First-principles data

formula & space group & case & theory & remark & result & expt. \\
\hline
BaZrN2 & P4/nmm & (100) surface, 8.3 Å film & HSE12s & - & calculated minimum direct energy gap 2.267 eV & bulk BaZrN2 (P4/nmm): smallest direct gap 1.99 eV (298 K, diffuse reflectance) \\
MnGa3 & P42/mnm & - & PBEsol & - & K$_0$ 111 GPa & - \\
PbMo$_3$Nb$_3$Ge & R3, rhombohedral & - & PBEsol & - & calculated energy gap 0.0 eV & - \\
Ag$_3$Pd$_3$Ca$_2$SrBa$_3$ & C2, monoclinic & - & r²SCAN & - & atomic volume 30 Å3/atom & - \\
ZnRu$_2$V & Fm$\bar{3}$m, cubic & - & SOGGA & - & DOS near E$_F$ (about ±0.2 eV) 0.911 states/eV per atom; average Fermi velocity 3.172 10⁵ m/s & - \\
PbBi2S4 & R-3m & sheet, 1 layer & PET-OMAD-S (machine-learned potential) & doubtful: it includes the strain energy of another functional's geometry & formation energy from the elements -0.4 eV atom⁻¹ & - \\
vacancy-ordered double perovskite ZrRb$_2$Cl$_6$ & - & - & SevenNet-0 (machine-learned potential) & - & formation energy from the elements -2.0 eV atom⁻¹ & - \\
Rh2NiZn3 & P-3m1 & Ga substituting for Zn (next to 1 Ni, 7 Rh and 6 Zn), 1 in 18 & r²SCAN & - & DOS near E$_F$ (about ±0.4 eV) 0.390 states/eV per atom & - \\
NaTlO2 & I41/amd & Zn substituting for Na, 1 in 8 & HSE06 & doubtful: it includes the strain energy of another functional's geometry & energy of substitution 1.0 eV & - \\
Cu2GeS3 & Imm2 & Cl substituting for S (next to 3 Cu and 1 Ge), 1 in 15 & LDA & - & DOS near E$_F$ (about ±0.4 eV) 0.226 states/eV per atom & - \\
Ag$_5$Au$_7$ & C2/m, monoclinic & - & HSE06 & doubtful & DOS near E$_F$ (about ±0.4 eV) 0.209 states/eV per atom & - \\
ZrLa$_3$O & Pm$\bar{3}$m, cubic & neutral Zr vacancy (V$_{Zr}$), 40 atoms/cell & r²SCAN & - & mean radial displacement of the defect's first coordination shell (positive outward) 0.033 angstrom; greatest distance moved by any host atom 0.036 angstrom & - \\
AlInPSb & P1, triclinic & neutral In vacancy (V$_{In}$) (site 2 of 4), 32 atoms/cell & PBEsol & doubtful: it relaxed to a cell whose proportions differ from the given one's by over 8% & total spin moment m$_s$ of the cell 0.294 μ_B; maximum site-projected spin moment 0.049 μ_B & - \\
VNb$_3$B$_4$ & Pc, monoclinic & - & HSE06 & - & calculated energy gap 0.0 eV & - \\
In$_3$Sr$_2$ & Fdd2, orthorhombic & - & PET-OMAD-S (machine-learned potential) & - & shear modulus (VRH average) 19.09 GPa; Young's modulus E in the Hill approximation 48.19 GPa; Poisson's ratio (Voigt–Reuss–Hill average) 0.262; polycrystalline longitudinal elastic wave velocity v$_l$ 3.251 km/s; transverse sound velocity v$_t$ of the polycrystalline aggregate 1.846 km/s; Debye temperature derived from elastic moduli 194.9 K & - \\
VZrHfTe$_6$ & Cm, monoclinic & - & MACE-MPA-0 (machine-learned potential) & doubtful: it includes the strain energy of another functional's geometry & formation energy from the elements -0.7 eV atom⁻¹ & - \\